foordite (tin niobate), +4.5% biaxial strain in the (001) plane by HSE => theoretical band-gap energy 2.73 eV; vs expt.: unstrained SnNb2O6 (C2/c): optical gap = 2.33 eV (roughly, with about 2.45 eV in most powders from a flux, at an unstated temperature, by diffuse reflectance)
In4Al3P5As2 (space group R3m, #160), +3% uniaxial strain along [11-20], other dimensions held by HSE => theoretical band-gap energy 1.52 eV
Ir3AgCu4 (space group Cm, #8), +0.5% biaxial strain in the (001) plane by HSE => theoretical band-gap energy 0.00 eV
LiYPo2 (space group R-3m, #166) by HSE => theoretical band-gap energy 1.22 eV
Pt2TaTe6 (space group C2/m, #12), on the lattice of Zr2TaTe6 by DFT-LDA => theoretical band-gap energy 0.00 eV
AgYPo2 (space group P4/mmm) by r²SCAN => theoretical band-gap energy 0.00 eV
C4H4N8O2 (space group P21/c, #14), +2.4% uniaxial strain along [001] by HISS => theoretical band-gap energy 4.08 eV
TiVO4 (space group I-4m2, #119) by HSE => theoretical band-gap energy 0.00 eV
GeGa2Se4, sheet by DFT-LDA => theoretical band-gap energy 0.00 eV
Hg2ZnS2Se (space group I4mm, #107) by rSCAN => theoretical band-gap energy 0.00 eV
Ba3Co2O6 (space group I4/mmm, #139) by GGA-PBEsol => theoretical band-gap energy 0.00 eV
MgZn3STe3 (space group Amm2, #38), -2% uniaxial strain along [100] by TPSSh => theoretical band-gap energy 1.20 eV